First-principles data

| formula | space group | case | measured | method | remark | result |
|---|---|---|---|---|---|---|
| PtSnS4 | Pma2 | - | - | HSE06 | - | density 5.583 g cm⁻³; mean distance to the closest neighbouring atom 2.419 angstrom; cell length a 7.203 angstrom; b-axis lattice constant 10.12 angstrom; c-axis lattice parameter 7.212 angstrom |
| AlFe6Ge | P-6m2 | spin-restricted | - | WC | - | theoretical band gap E_g 0.00 eV |
| Cd12YGd3 | P-6m2 | - | - | r2SCAN | - | DOS near E_F (about ±0.4 eV) 0.511 states/eV per atom; spin polarization near E_F -6.70 %; largest local magnetic moment (spin contribution) 7.291 μ_B |
| SnMg7 | P-6m2 | - | - | r2SCAN | - | cell length a 6.282 angstrom; c-axis lattice parameter 5.255 angstrom; density 2.671 g cm⁻³; mean distance to the closest neighbouring atom 3.128 angstrom |
| plutonium(III) oxysulfide | P-3m1 | uniaxial [0001] strain of +1.6% | - | PBEsol | - | minimum optical phonon frequency ω_min at the Γ point (imaginary modes negative) 78.95 1/cm |
| SnHf4C3 | P6_3/mmc | - | - | TPSS | - | DOS near E_F (about ±0.4 eV) 0.240 states/eV per atom |
| SO2 | Aea2 | -0.8% uniaxial strain along [100] | SO2 (Aea2): a = 6.07, b = 5.94, c = 6.14 Å (143 K, diffraction, on the paper's own axes) | HSE06+D3 | doubtful: two programs disagree under rev-vdW-DF2 | c-axis lattice parameter 6.295 angstrom |
| ordered NaTa0.5Nb0.5O3 | R3 | - | - | HSE06 | - | theoretical band gap E_g 4.26 eV |
| ordered Mg0.25Cd0.25Zn0.5Te0.25Se0.75 | Pm | - | - | PBEsol | - | heat of formation -0.65 eV atom⁻¹ |
| ordered PtS0.2Se0.8Te | P3m1 | +0.5% biaxial strain parallel to (0001) | - | rev-vdW-DF2 | - | DOS near E_F (about ±0.4 eV) 0.382 states/eV per atom; strain energy E_s 0.559 meV atom⁻¹; mean in-plane stress (negative in compression) 0.802 GPa |
| Co4MnTi | F-43m | +1.5% biaxial strain parallel to (001) | - | MACE-MPA-0 (machine-learned potential) | - | V/N 12.5 A^3/atom |
| ordered Cd0.2Hg0.8Se0.2Te0.8 | Imm2 | -3% biaxial strain parallel to (001) | - | r2SCANh | - | V/N 33.1 A^3/atom |
| C10H4As2S2 | P2_1/c | - | - | LDA | - | DOS near E_F (about ±0.4 eV) 0.110 states/eV per atom |
| Bi4Sb2Te9 | Cm | - | - | r2SCAN+D3(BJ) | - | conduction-band effective mass 0.12 m_0 |
| AlBiTe | Pnma | - | - | PBEsol | doubtful: it relaxed to a cell whose proportions differ from the given one's by over 8% | onset of the high-absorption region (α ≥ 10/μm) 1.409 eV; power reflection coefficient at 589 nm 49.70 %; refractive index n (λ = 589 nm) 5.091; extinction coefficient k at 589 nm 1.841; refractive index n (λ = 193 nm) 0.909; extinction coefficient k at 193 nm 2.178 |
| In4BNP4 | R3m | at the lattice parameters of Ga4BNP4 | - | PBEsol | - | DOS near E_F (about ±0.2 eV) 0.083 states/eV per atom |
| Ti2ZnN | R-3m | - | - | PBEsol | - | DOS near E_F (about ±0.2 eV) 0.693 states/eV per atom; Fermi-surface average of v_F 2.835 10⁵ m/s |
| ZnCoZr2 | P4/mmm | - | - | PBEsol | not the ground state; doubtful; without LO-TO splitting | highest Γ-point phonon frequency 221 1/cm |
| PdZr3 | Pm-3n | - | - | r2SCAN | - | heat of formation -0.31 eV atom⁻¹ |
| Al6PtCo | R3m | - | - | EAM (force field) | doubtful: it relaxed to a cell whose proportions differ from the given one's by over 8%; without LO-TO splitting | highest Γ-point phonon frequency 296 1/cm |
| SnClI3 | P6_3mc | - | - | r2SCAN+D3(BJ) | - | heat of formation -0.80 eV atom⁻¹ |
| C2GeSi | R3m | - | - | rev-vdW-DF2 | - | V/N 12.1 A^3/atom |
| B2 AlIr | Pm-3m | +0.75% biaxial strain parallel to (111) | - | r2SCAN+rVV10 | - | strain energy E_s 2.306 meV atom⁻¹; mean in-plane stress (negative in compression) 3.670 GPa |
| gallium niobate | P2/c | - | - | r2SCAN | - | VRH shear modulus G 83.58 GPa; Hill-averaged Young's modulus 222.1 GPa; polycrystalline Poisson's ratio ν (Hill average) 0.329; polycrystalline longitudinal sound velocity 7.453 km s⁻¹; transverse wave speed c_T in a polycrystalline solid 3.765 km s⁻¹ |